GeC<sub>5</sub>Si<sub>2</sub> [Cm, No. 8], +2% uniaxial strain parallel to [100] by DFT-PBE -> energy difference ΔE with respect to the unstrained lattice 6.470 meV per atom, σ (uniaxial, tension positive) 10.73 GPa
2H-copper gallium oxide by SCAN -> computed minimum direct band gap 1.877 eV; vs experiment: CuGaO2 (Pna21): band gap 1.47 eV (powder, diffuse reflectance absorption edge)
NaBiO2 [P21/m] by HSE06@PBE -> computed E<sub>g</sub> 2.6 eV
Ga<sub>2</sub>InSb<sub>3</sub> [P3m1, No. 156] by WC -> computed E<sub>g</sub> 0.0 eV
Sr5Zn4Al [P4/mmm] by DFT-PBE -> N(E) within ~0.2 eV of E<sub>F</sub> 0.663 states/eV per atom
W<sub>2</sub>SeTe<sub>3</sub> [C2/m, No. 12] by rev-vdW-DF2 -> theoretical density 9.425 g/cm^3, average distance from each atom to its closest neighbor 2.644 Å, lattice parameter a 28.51 Å, unit-cell parameter b 3.477 Å, c 6.016 Å, β (conventional cell) 101.4 degrees
MgZnO<sub>2</sub> [R3m, No. 160], -1.5% (10-10) biaxial strain by rigid-ion Morse (force field) -> lowest zone-center optical phonon frequency (negative if imaginary) 105.0 1/cm
VSSe [P3m1, No. 156], -2% (0001) biaxial strain by PBE+D3(BJ) -> cell volume per atom 17 Å^3/atom
CoRuGeSi [P21] by DFT-PBE -> computed E<sub>g</sub> 0.0 eV
Ti<sub>2</sub>Cl<sub>3</sub>I<sub>3</sub> [Pm, No. 6], +2.25% uniaxial strain parallel to [010] by vdW-DF-cx -> maximum local spin moment 0.000 Bohr magnetons, energy difference ΔE with respect to the unstrained lattice 2.315 meV per atom, σ (uniaxial, tension positive) 1.284 GPa
SrAl<sub>2</sub>TiO<sub>6</sub> [R32, No. 155], under 3 GPa by vdW-DF -> harmonic mean of the directional hole effective masses 1.391 m_e
Ag<sub>5</sub>CuGe<sub>2</sub> [Pm, No. 6], in the unit cell of Ag<sub>5</sub>CuSn<sub>2</sub> by PBE+D3(BJ) (remark: doubtful: the k-mesh, or the interpolation on it, may be too coarse) -> N(E) within ~0.2 eV of E<sub>F</sub> 0.285 states/eV per atom
silica [P6<sub>2</sub>22, No. 180], -0.75% uniaxial strain parallel to [1-100] by HSE06@PBE -> computed E<sub>g</sub> 7.5 eV; vs experiment: unstrained SiO2 (quartz, P3121): band gap 9.0 eV (approximate)
SiGe [R-3m], -1.5% biaxial strain in the (11-20) plane, other dimensions held by GFN1-xTB (tight binding) -> lowest zone-center optical phonon frequency (negative if imaginary) 59.41 1/cm
lithium hydride [Fm-3m, No. 225] by DFT (LDA) -> computed minimum direct band gap 2.636 eV
TiWO<sub>5</sub> [Pmn2<sub>1</sub>, No. 31] by PET-MAD-S 1.6 (machine-learned potential) -> bulk elastic modulus 141 GPa
Mg<sub>5</sub>S<sub>4</sub>Se [Imm2, No. 44] by SevenNet-0+D3(BJ) (machine-learned potential) -> formation energy from the elements -1.4 eV per atom
HfSnO<sub>4</sub> [Pmma, No. 51], -4.5% biaxial strain in (100), no Poisson relaxation by r2SCAN+D3(BJ)-ATM -> computed E<sub>g</sub> 4.1 eV
Rb<sub>2</sub>SeCl<sub>3</sub>I<sub>3</sub> [R3m, No. 160], under 6 GPa by PBE+D3(BJ) -> conduction-band effective mass 0.20 m_e
iron diselenide [P6<sub>3</sub>/mmc, No. 194] by PBE+D3(BJ) -> cell volume per atom 18 Å^3/atom; vs experiment: FeSe2 (Pnnm): volume 16.48 Å³/atom (50 K, diffraction)
BaLaRu2O6 [Fm-3m] by SevenNet-l3i5 (machine-learned potential) -> longitudinal wave speed c<sub>L</sub> in a polycrystal 5.804 km s⁻¹, transverse elastic wave velocity in the polycrystal 2.775 km s⁻¹, θ<sub>D</sub> from the mean sound velocity 394.2 K
boron nitride [F-43m, No. 216], -3% uniaxial strain parallel to [111] by DFT-r2SCAN -> cell volume per atom 6 Å^3/atom; vs experiment: unstrained BN (F-43m): volume 5.91 Å³/atom (diffraction)
TaNbP<sub>2</sub> [Imm2, No. 44], -0.5% uniaxial strain parallel to [100] by DFT-PBE -> longest Nb–X distance (X = first-shell neighbor) 2.542 Å, average strain perpendicular to the loading direction 0.163 %
Ti3Co2NiSi3 [Amm2], -1.5% uniaxial strain along [100] by DFT-PBE -> N(E) within ~0.2 eV of E<sub>F</sub> 0.778 states/eV per atom
Sr<sub>2</sub>ZrPbO<sub>6</sub> [P4mm, No. 99] by SevenNet-0 (machine-learned potential) -> lowest zone-center optical phonon frequency (negative if imaginary) 25.72 1/cm
Cd<sub>2</sub>MgS<sub>2</sub>Se [Imm2, No. 44] by DFT-PBE -> theoretical density 4.133 g/cm^3, average distance from each atom to its closest neighbor 2.544 Å, lattice parameter a 4.207 Å, unit-cell parameter b 4.218 Å, c 17.76 Å, avg. NN distance at the Mg site (4 neighbors) 2.532 Å
PbSnTe<sub>2</sub> [Pmma, No. 51], +1% biaxial strain in (001), no Poisson relaxation by DFT-r2SCAN -> computed E<sub>g</sub> 0.0 eV
AlB<sub>7</sub>P<sub>8</sub> [Imm2, No. 44], under 1 GPa by GFN1-xTB (tight binding) -> N(E) within ~0.4 eV of E<sub>F</sub> 0.107 states/eV per atom
palmierite-type strontium orthovanadate, +2.4% uniaxial strain parallel to [0001] by vdW-DF -> harmonic mean of the directional hole effective masses 2.207 m_e, energy difference ΔE with respect to the unstrained lattice 3.491 meV per atom, σ (uniaxial, tension positive) 3.091 GPa
Ba<sub>2</sub>CaTi<sub>3</sub>O<sub>9</sub> [Cmmm, No. 65] by DFT-PBEsol -> longest Ti–X distance (X = first-shell neighbor) 1.998 Å
Hf<sub>3</sub>VS<sub>8</sub> [P-3m1, No. 164], +2% biaxial strain in (0001), no Poisson relaxation by rVV10 -> average distance from each atom to its closest neighbor 2.546 Å, shortest center-to-vertex distance in the Hf coordination polyhedron 2.571 Å, longest Hf–X distance (X = first-shell neighbor) 2.571 Å
L12 Pd<sub>3</sub>Au, +2% biaxial strain in (110), no Poisson relaxation by PW91 -> N(E) within ~0.2 eV of E<sub>F</sub> 1.355 states/eV per atom